Calculations on LiCaPbNbO6 (F-43m) with PBEsol yield a crystallographic density D$_{x}$ of 5.495 g cm⁻³, a nearest-neighbor distance averaged over all atoms of 2.152 Å, a unit-cell parameter a of 8.121 Å and an average nearest-neighbor distance at the 6-coordinate Pb site of 2.107 Å.

With PBEsol, we obtain for rhombohedral ordered Na$_{0.6}$K$_{0.4}$F (No. 166) a crystallographic density D$_{x}$ of 2.726 g cm⁻³, a nearest-neighbor distance averaged over all atoms of 2.414 Å, a unit-cell parameter a of 3.452 Å, a c-axis length of 42.88 Å and an average nearest-neighbor distance at the 6-coordinate K site of 2.585 Å.

Calculations on rhombohedral silver bismuth selenide (No. 166) with PBEsol yield a crystallographic density D$_{x}$ of 8.296 g cm⁻³, a nearest-neighbor distance averaged over all atoms of 2.843 Å, a unit-cell parameter a of 4.133 Å, a c-axis length of 19.27 Å and an average nearest-neighbor distance at the 6-coordinate Bi site of 2.950 Å. Experimentally, it has a = 4.165, c = 19.793 Å (diffraction). Experimentally, AgBiSe2 (P-3m1) has a density of 7.95 g/cm³ (300 K, X-ray density).

With PBE, we obtain for cubic AgAl$_{5}$Se$_{8}$ (No. 216) ((001) biaxial strain, ε = -4.5%) a crystallographic density D$_{x}$ of 4.298 g cm⁻³, a nearest-neighbor distance averaged over all atoms of 2.472 Å, a shortest Se nearest-neighbour distance of 2.450 Å, a d$_{max}$ from Se to its first coordination shell of 3.443 Å and an out-of-plane strain ε$_{⊥}$ for the (001) orientation of 17.80 %.

With PBEsol, we obtain for orthorhombic ordered CsGaBr$_{1.5}$Cl$_{1.5}$ (No. 42) a crystallographic density D$_{x}$ of 4.144 g cm⁻³, a nearest-neighbor distance averaged over all atoms of 2.747 Å, a unit-cell parameter a of 10.38 Å, a b-axis length of 10.86 Å, a c-axis length of 10.68 Å and an average nearest-neighbor distance at the 6-coordinate Ga site of 2.661 Å.

With r2SCAN, we obtain for cubic perovskite cesium cadmium fluoride (uniaxial [001] strain of +1.2%) a crystallographic density D$_{x}$ of 5.521 g cm⁻³, a nearest-neighbor distance averaged over all atoms of 2.429 Å, a shortest Cd nearest-neighbour distance of 2.237 Å, a d$_{max}$ from Cd to its first coordination shell of 2.271 Å and an average strain perpendicular to the loading direction of -0.288 %. Measurements on unstrained CsCdF3 (perovskite (cubic), Pm-3m) find a density of 5.639 g/cm³ (298 K, X-ray).

Calculations on orthorhombic GeSc$_{2}$S$_{2}$Te$_{2}$ (No. 44) with PBE yield a crystallographic density D$_{x}$ of 4.135 g cm⁻³, a nearest-neighbor distance averaged over all atoms of 2.562 Å, a unit-cell parameter a of 5.371 Å, a b-axis length of 5.696 Å, a c-axis length of 12.65 Å and a mean distance between the Sc site and its first-shell neighbors of 2.785 Å.

With PBE, we obtain for LiNbO3-type magnesium titanate (No. 161) a crystallographic density D$_{x}$ of 3.806 g cm⁻³, a nearest-neighbor distance averaged over all atoms of 1.900 Å, a unit-cell parameter a of 5.113 Å, a c-axis length of 13.89 Å and an average nearest-neighbor distance at the 6-coordinate Ti site of 2.015 Å. Experiment gives MgTiO3 (R3c) a = 5.077, c = 13.716 Å (LiNbO3-type, quenched from 21 GPa and 1600 °C, measured at ambient pressure, powder X-ray diffraction). Experiment gives MgTiO3 (geikielite, ilmenite type, R-3) a density of 3.896 g/cm³ (299 K, X-ray diffraction).

Calculations on monoclinic Pt$_{3}$CoB$_{4}$ (No. 6) with PBEsol yield a crystallographic density D$_{x}$ of 13.61 g cm⁻³, a nearest-neighbor distance averaged over all atoms of 1.998 Å, a unit-cell parameter a of 3.652 Å, a b-axis length of 3.146 Å, a c-axis length of 7.315 Å and a conventional-cell β of 93.26 °.

Calculations on rock-salt ScSb (Fm-3m) with PBEsol yield a crystallographic density D$_{x}$ of 5.669 g cm⁻³, a nearest-neighbor distance averaged over all atoms of 2.901 Å, a unit-cell parameter a of 5.802 Å and an average nearest-neighbor distance at the 6-coordinate Sb site of 2.901 Å. Experimentally, it has a = 5.86 Å (rock-salt).

With PBEsol, we obtain for tetragonal Sr$_{2}$PdCdO$_{4}$ (No. 123) a crystallographic density D$_{x}$ of 5.387 g cm⁻³, a nearest-neighbor distance averaged over all atoms of 2.133 Å, a unit-cell parameter a of 3.885 Å, a c-axis length of 9.354 Å and an average nearest-neighbor distance at the 2-coordinate Cd site of 1.999 Å.

With PBE, we obtain for tetragonal Ta$_{2}$Cu (No. 123) a crystallographic density D$_{x}$ of 13.01 g cm⁻³, a nearest-neighbor distance averaged over all atoms of 2.604 Å, a unit-cell parameter a of 4.209 Å, a c-axis length of 3.067 Å and an average nearest-neighbor distance at the 4-coordinate Ta site of 2.604 Å.

With PBEsol, we obtain for As2O5 (Fdd2) a crystallographic density D$_{x}$ of 3.525 g cm⁻³, a nearest-neighbor distance averaged over all atoms of 1.683 Å, a unit-cell parameter a of 8.615 Å, a b-axis length of 17.75 Å, a c-axis length of 5.666 Å and an average nearest-neighbor distance at the 4-coordinate As site of 1.733 Å. As measured, As2O5 (phase not stated) has a density of 4.32 g/cm³ (described as amorphous powder).

With PBE, we obtain for trigonal WTiRh$_{3}$Al$_{7}$ (No. 149) a crystallographic density D$_{x}$ of 6.664 g cm⁻³, a nearest-neighbor distance averaged over all atoms of 2.667 Å, a unit-cell parameter a of 4.929 Å, a c-axis length of 8.637 Å and an average nearest-neighbor distance at the 12-coordinate Ti site of 2.816 Å.

With PBEsol, we obtain for In2NSb (P4/mmm) a crystallographic density D$_{x}$ of 7.171 g cm⁻³, a nearest-neighbor distance averaged over all atoms of 2.741 Å, a unit-cell parameter a of 3.929 Å, a c-axis length of 5.482 Å and an average nearest-neighbor distance at the 6-coordinate N site of 2.766 Å.

Calculations on MoPt (Pm-3m) with PBEsol yield a crystallographic density D$_{x}$ of 15.60 g cm⁻³, a nearest-neighbor distance averaged over all atoms of 2.720 Å, a unit-cell parameter a of 3.140 Å and an average nearest-neighbor distance at the 8-coordinate Mo site of 2.720 Å. As measured, MoPt (phase not stated) has a density of 15.7 g/cm³ (approximate).

Calculations on orthorhombic TaAl$_{2}$ (No. 65) with r2SCAN yield a crystallographic density D$_{x}$ of 8.174 g cm⁻³, a nearest-neighbor distance averaged over all atoms of 2.719 Å, a unit-cell parameter a of 3.912 Å, a b-axis length of 12.30 Å, a c-axis length of 3.968 Å and an average nearest-neighbor distance at the 10-coordinate Ta site of 2.791 Å.

Calculations on rhombohedral LuTlSSe (No. 160) with PBE (remark: doubtful) yield a crystallographic density D$_{x}$ of 7.556 g cm⁻³, a unit-cell parameter a of 4.026 Å, a c-axis length of 23.03 Å and an average nearest-neighbor distance at the 6-coordinate Lu site of 2.770 Å.

With PBEsol, we obtain for cubic YCu (No. 221) a crystallographic density D$_{x}$ of 6.333 g cm⁻³, a nearest-neighbor distance averaged over all atoms of 2.961 Å, a unit-cell parameter a of 3.419 Å and an average nearest-neighbor distance at the 8-coordinate Cu site of 2.961 Å. In the lab, YCu (Pm-3m) shows a = 3.476 Å (CsCl type, 298 K).

With PBEsol, we obtain for rhombohedral LiZn$_{3}$SbO$_{6}$ (No. 167) a crystallographic density D$_{x}$ of 5.456 g cm⁻³, a nearest-neighbor distance averaged over all atoms of 1.982 Å, a unit-cell parameter a of 9.138 Å, a c-axis length of 10.63 Å and an average nearest-neighbor distance at the 11-coordinate Li site of 2.362 Å.

With PBE, we obtain for tetragonal NaGdGa$_{6}$ (No. 123) a crystallographic density D$_{x}$ of 6.270 g cm⁻³, a nearest-neighbor distance averaged over all atoms of 3.012 Å, a unit-cell parameter a of 4.296 Å, a c-axis length of 8.590 Å and an average nearest-neighbor distance at the 12-coordinate Gd site of 3.060 Å.

With PBE, we obtain for cubic barium zirconate (P4mm symmetry prior to optimization) a crystallographic density D$_{x}$ of 6.042 g cm⁻³, a nearest-neighbor distance averaged over all atoms of 2.293 Å, a unit-cell parameter a of 4.236 Å and a shortest distance between zirconium and a neighbouring atom of 2.118 Å. As measured, it has a density of 6.232 g/cm³ (perovskite type, X-ray cell volume) and a = 4.193 Å (cubic perovskite).

Calculations on ZrHfO4 (Pmc21) with PBEsol yield a crystallographic density D$_{x}$ of 4.443 g cm⁻³, a nearest-neighbor distance averaged over all atoms of 1.987 Å, a unit-cell parameter a of 3.994 Å, a b-axis length of 9.657 Å, a c-axis length of 6.466 Å and an average nearest-neighbor distance at the 5-coordinate Hf site of 2.025 Å.

Calculations on cubic ordered Ba$_{0.5}$Sr$_{0.5}$TiO$_{3}$ (No. 225) ((110) biaxial strain, ε = +0.5%) with PBE yield a crystallographic density D$_{x}$ of 5.411 g cm⁻³, a nearest-neighbor distance averaged over all atoms of 2.162 Å, a shortest Sr nearest-neighbour distance of 2.813 Å, a d$_{max}$ from Sr to its first coordination shell of 2.835 Å and an out-of-plane strain ε$_{⊥}$ for the (110) orientation of -0.288 %.